First-principles data

Q: What does r2SCAN give for Ca4Ni2RhC5 [C2/m]?
A: The shear modulus G is 31 GPa and the Young's modulus E is 83 GPa.

In experiments on V2O3 (α-Al2O3 type (trigonal), R-3c), the shear modulus is 81.2 GPa (single crystal, 298 K, Hill average, ultrasonic pulse).
Task: estimate the r2SCAN+U result for divanadium trioxide (V2O3) [C2/c].
Answer: shear modulus G 97.7 GPa and Young's modulus E 255 GPa

Task: estimate the r2SCAN result for magnesium monosulfide (MgS) [F-43m].
Answer: shear modulus G 21 GPa and Young's modulus E 57 GPa

Q: What does PBEsol give for NiAs-type nickel bismuthide?
A: The shear modulus G is 43 GPa and the Young's modulus E is 114 GPa.

Task: estimate the r2SCAN result for CaSc2O [R-3m] (no spin).
Answer: shear modulus G 20.8 GPa and Young's modulus E 56 GPa

Q: What does r2SCAN give for Ca2Ir2Ge [Immm]?
A: The shear modulus G is 44 GPa and the Young's modulus E is 116 GPa.

Q: What does r2SCAN+U give for CuZnW2O8 [P1]?
A: The shear modulus G is 53 GPa and the Young's modulus E is 140 GPa.

Q: What does LDA give for V5P2N [Pbam]?
A: The shear modulus G is 136 GPa and the Young's modulus E is 347 GPa.

Q: What does r2SCAN+rVV10 give for chalcopyrite MgSnAs2?
A: The shear modulus G is 25 GPa and the Young's modulus E is 64 GPa.

Task: estimate the r2SCAN result for Mn2Be3B2 [C2/m].
Answer: shear modulus G 173 GPa and Young's modulus E 387 GPa

Experiment gives Cu3Sn (Pmmn) a shear modulus of 41.69 GPa (293 K, from Young's modulus and Poisson's ratio measured in compression) and a Young's modulus of 123.2 GPa (ultrasonic pulse-echo).
Task: estimate the r2SCAN result for ε-Cu3Sn [Pmmn].
Answer: shear modulus G 45 GPa and Young's modulus E 121 GPa

Q: What does r2SCAN give for L12 FeNi3 [Pm-3m]?
A: The shear modulus G is 106 GPa and the Young's modulus E is 272 GPa.